First-principles data

NbCuK₂Se₄(010) surface in #70, 16.7 Å film by HSE -> ionisation energy 5.22 eV
InRu₄Sc₅(101) surface in #123, 12.6 Å film by HISS -> workfunction 3.62 eV
Ge₂TeSe₄S₂ in #8 by HSE (remark: doubtful: it includes the strain energy of another functional's geometry) -> formation energy from the elements -0.04 eV per atom
Sn₂InPd₈ in #71 by r²SCAN -> unit-cell edge length a 4.132 angstrom, b-axis lattice constant 7.331 angstrom, lattice constant c 12.20 angstrom
KSmS2 in R-3m by GGA-PBEsol -> unit-cell edge length a 4.108 angstrom, lattice constant c 21.57 angstrom, density ρ 4.008 g/cc, ⟨dNN⟩ 2.887 angstrom, min. internuclear distance 2.785 angstrom [measured: a = 4.117 Å (single crystal, single-crystal X-ray diffraction)]
SrCaCoMoO6 in I-4 by GGA-PBEsol -> net magnetization 0.30 μB/atom
BaCaPt in P4/nmm, (101) surface, 12.2 Å film by WC (remark: doubtful) -> near-Fermi-level density of states (DOS, window half-width ≈ 0.2 eV) 0.511 states/eV per atom
hexagonal WSi₂ by r²SCAN -> unit-cell edge length a 4.579 angstrom, lattice constant c 6.612 angstrom [measured: a = 4.614, c = 6.414 Å (CrSi2 type, hexagonal, 300 K)]
Ga₂In₂STe₃ in #160 by SevenNet-l3i5 (machine-learned potential) (remark: without LO-TO splitting) -> highest phonon wavenumber at q = 0 (without LO–TO splitting) 146 cm-1
V₃B₄ in #71 by PBEsol+DMFT -> theoretical Eg 0.00 eV
MgLi₂Cl₄ in #65, substitutional Ca on the Mg site (CaMg), 1 in 4 by LDA (remark: doubtful: it includes the strain energy of another functional's geometry) -> substitution energy E_sub -1.34 eV
Mg4Te3Se in Pm-3m by r²SCAN -> threshold energy for strong absorption (10 per micrometer) 3.245 eV, spectral reflectance at 589 nm 24.45 %, refractive index at 589 nm 2.956, absorption index k at 589 nm 0.007, refractive index at 193 nm 2.054, absorption index k at 193 nm 2.774
Mo₇Nb in #123, substitutional Ti on the Mo site (TiMo) (site 1 of 4), 1 in 28 by GAM -> near-Fermi-level density of states (DOS, window half-width ≈ 0.4 eV) 0.517 states/eV per atom
Sn₂AuZr₆ in #157, neutral Sn interstitial (Snᵢ), 27-atom cell, from the pure elements by SCAN+rVV10 (remark: doubtful: it includes the strain energy of another functional's geometry) -> formation energy 2.06 eV
TaZr₂Se₆ in #2, substitutional Br on the Se site (BrSe) (next to 2 Ta and 1 Zr), 1 in 24 by r2SCAN+D3(BJ) -> near-Fermi-level density of states (DOS, window half-width ≈ 0.4 eV) 0.303 states/eV per atom
Sn₃In₁₂Mg in #123, neutral In vacancy defect (VIn) (site 1 of 5), 32-atom cell, from the pure elements by r²SCAN -> formation energy 0.38 eV